DFT results

[evGW0@r2SCAN] YTlSeTe in P-6m2, neutral Se vacancy, 32-atom cell (remark: doubtful): computed widest gap near the Fermi level = 0.935 eV
[optB88-vdW] In2Pt in #225, tantalum at the indium position (Ta_{In}), 1 of 16 replaced: density of states within about 0.4 eV of the Fermi level = 0.478 states/eV per atom
[BEEF-vdW] Zr2N (001) in #141, 11.9 Å thin film: density of states within about 0.2 eV of the Fermi level = 0.538 states/eV per atom
[r2SCAN] ordered Hf1.5Zr0.5Rh in #123, neutral missing rhodium atom (v_{Rh}), 24-atom supercell: mean outward shift of the defect site's first shell of neighbours = -0.026 Å, largest shift of a host atom = 0.051 Å
[r2SCAN] Sr2YAg2 in P4/mbm, In substituting for Ag, 1 in 12: density of states within about 0.4 eV of the Fermi level = 0.843 states/eV per atom
[r2SCAN] AlAgCo2 (11-20) in #187, 6.7 Å thin film: work function = 4.35 eV
[PBEsol] NiPt2Ta in #22: density of states within about 0.4 eV of the Fermi level = 0.473 states/eV per atom
[PBEsol] La3Pt2In3 in P-62m, (10-10) surface, 6.7 Å film: work function = 2.91 eV
[r2SCAN] MgCd2Zn2O5 in I-4m2: lattice constant a = 3.339 Å, lattice constant c = 24.11 Å
[PBEsol] SnPtTe (100) in #29, 6.5 Å thin film: surface energy = 0.82 J/m2
[SevenNet-l3i5 (machine-learned potential)] ordered In0.6Al0.2Ga0.2P in #6: volume = 24.1 Å³/atom
[PET-OMat-S (machine-learned potential)] ordered CuFeCoSn0.5Ge1.5 in #25: transverse speed of sound in a polycrystal = 2.967 km/s, elastic Debye temperature = 410.5 K
[LDA] CsAuTe2Se in C2/c: mean electron effective mass = 0.75 m_e
[r2SCAN] MnHf3N in #63, neutral missing manganese atom (v_{Mn}), 30-atom supercell: mean outward shift of the defect site's first shell of neighbours = 0.029 Å, largest shift of a host atom = 0.121 Å
[HSE06] CsInBr3 in P-1, (010) surface, 7.5 Å film: computed band gap = 3.80 eV
[PBEsol] Au6Zn8Sn in R-3, Co substituting for Zn (6-fold site), 1 in 16: density of states within about 0.4 eV of the Fermi level = 0.370 states/eV per atom, spin polarisation near the Fermi level = -23.41 %, net spin moment of the cell = 1.688 μB, largest spin moment on one atom = 1.750 μB
[PBEsol] Pt9Rh2Fe in #123, ruthenium at the iron position (Ru_{Fe}), 1 of 4 replaced (remark: doubtful): density of states within about 0.4 eV of the Fermi level = 1.380 states/eV per atom, spin polarisation near the Fermi level = -2.81 %, net spin moment of the cell = 10.71 μB, largest spin moment on one atom = 3.259 μB
[BEEF-vdW] Ta2FeBa3O9 in #164, neutral missing barium atom (v_{Ba}) (site 1 of 2), 30-atom supercell: density of states within about 0.4 eV of the Fermi level = 0.022 states/eV per atom, spin polarisation near the Fermi level = -7.41 %, net spin moment of the cell = 9.997 μB, largest spin moment on one atom = 3.970 μB
[N12] Cu3PSe4 in I-42m, As substituting for P, 1 in 4: computed gap between filled and empty levels = 0.000 eV
[PBEsol] Fe6Ge2P (10-10) in #189, 10.9 Å thin film: surface energy = 2.02 J/m2
[r2SCAN] CuRu3Ta2Ti2 in #160: lattice constant a = 4.392 Å, lattice constant c = 21.57 Å
[SevenNet-0 (machine-learned potential)] Au2Sr4N in #139: bulk modulus = 32 GPa
[HISS] La2NiS in Cmcm, (001) surface, 4.1 Å film: computed band gap = 0.00 eV
[TM] paratellurite (tellurium dioxide), (101) face, 8.1 Å thin film: computed smallest direct gap = 2.427 eV; vs experimental value: bulk TeO2 (alpha-TeO2 (paratellurite), P41212): smallest direct gap 3.79 eV (powder, diffuse reflectance spectroscopy)